| crystal | symmetry | case | method | volume [Å³/atom] | experiment |
|---|---|---|---|---|---|
| Y3Au4Ge4 | No. 71 | - | DFT (r2SCAN) | 20.7 | - |
| Rb2AgBSe4 | No. 8 | - | r²SCAN+rVV10 | 29.8 | - |
| BaWO4 | No. 121 | - | hybrid DFT (HSE06) | 19.0 | - |
| Mn6FeOsGe | No. 31 | - | DFT (r2SCAN) | 13.6 | - |
| Cu2OF2 | No. 70 | - | DFT (r2SCAN) | 14.6 | - |
| Mg5Mn2Sn2Te3 | I4/mmm | - | DFT (r2SCAN) | 23.7 | - |
| FeF2 | No. 12 | - | hybrid DFT (HSE06) | 13.0 | FeF2 (P42/mnm): volume = 12.16 Å³/atom (diffraction) |
| CsK2Au3Bi2 | No. 194 | - | r²SCAN+rVV10 | 33.4 | - |
| PtAu5In4 | No. 156 | no spin | DFT (r2SCAN) | 20.8 | - |
| LaYGe3 | No. 51 | - | DFT (r2SCAN) | 24.1 | - |
| simple cubic P | - | - | optB86b-vdW | 14.7 | P (Cmce): volume = 19.03 Å³/atom (293 K, diffraction) |
| Rb2CrCl4 | I4/mmm | - | r²SCAN+rVV10 | 32.0 | volume = 29.78 Å³/atom (diffraction) |
| RbCu3O2 | No. 164 | - | DFT (r2SCAN) | 19.4 | - |
| SrSeO3 | Pnma | - | DFT (PBE) | 17.3 | SrSeO3 (P21/m): volume = 15.29 Å³/atom (295 K, diffraction) |
| CaPd3Ti4O12 | No. 204 | - | DFT (r2SCAN) | 10.5 | volume = 10.54 Å³/atom (300 K, diffraction) |
| Cs2MoICl5 | C2 | - | r²SCAN+U+rVV10 | 32.3 | - |
| TlAgO2 | No. 194 | - | DFT (r2SCAN) | 16.3 | - |
| TiIrSn | F-43m | no spin | DFT (r2SCAN) | 19.5 | - |
| TiBe3 | No. 166 | - | DFT (r2SCAN) | 10.2 | - |
| LaAcCr2O6 | P42/mnm | - | r²SCAN+rVV10 | 11.8 | - |
| Cr3V2O10 | No. 8 | - | r²SCAN+U | 9.8 | - |
| KCu5S3 | No. 10 | - | r²SCAN+rVV10 | 17.1 | - |
| TlBiP2S6 | No. 4 | - | DFT (PBE) | 26.0 | volume = 23.81 Å³/atom (273 K, diffraction) |
| Cs5Fe2(N3)F10 | No. 12 | - | r²SCAN+U | 22.0 | - |
| NaSnN | No. 186 | - | vdW-DF3-opt2 | 17.5 | volume = 17.44 Å³/atom (220 K, diffraction) |
| YFeC | No. 129 | - | DFT (PBE) | 14.8 | - |
| TcRhGeAs | No. 31 | - | DFT (r2SCAN) | 15.3 | - |
| Na2CuBi | No. 63 | - | DFT (r2SCAN) | 25.6 | - |
| MgBeZnAs2 | No. 156 | - | r²SCAN+rVV10 | 17.4 | - |
| MnFeS2 | No. 49 | - | DFT (r2SCAN) | 20.5 | - |
| La2Pd2In | No. 127 | - | DFT (PBE) | 25.2 | - |
| Rb4Li2La3H11 | I4mm | - | DFT (PBE) | 20.9 | - |